According to vdW-DF2, intermetallic TaZr3Mo3Al (#146) has a calculated energy gap of 0.00 eV.

According to r2SCAN meta-GGA, L12 Pd3Sn (#221) (-1.5% equibiaxial strain in (111)) has a frequency of the lowest Γ-point optical mode (negative values denote imaginary frequencies) of 103.8 cm⁻¹.

According to vdW-DF-cx, rhombohedral BTO (under 16 GPa pressure) has a cell volume per atom of 11.8 Å³/atom. When BaTiO3 (R3m) at ambient pressure is measured, the volume is 12.84 Å³/atom (diffraction).

At the PET-OMAD-S (machine-learned potential) level, intermetallic BaCdSn (#194) (remark: without LO-TO splitting) shows a top zone-centre optical mode of 151 cm⁻¹.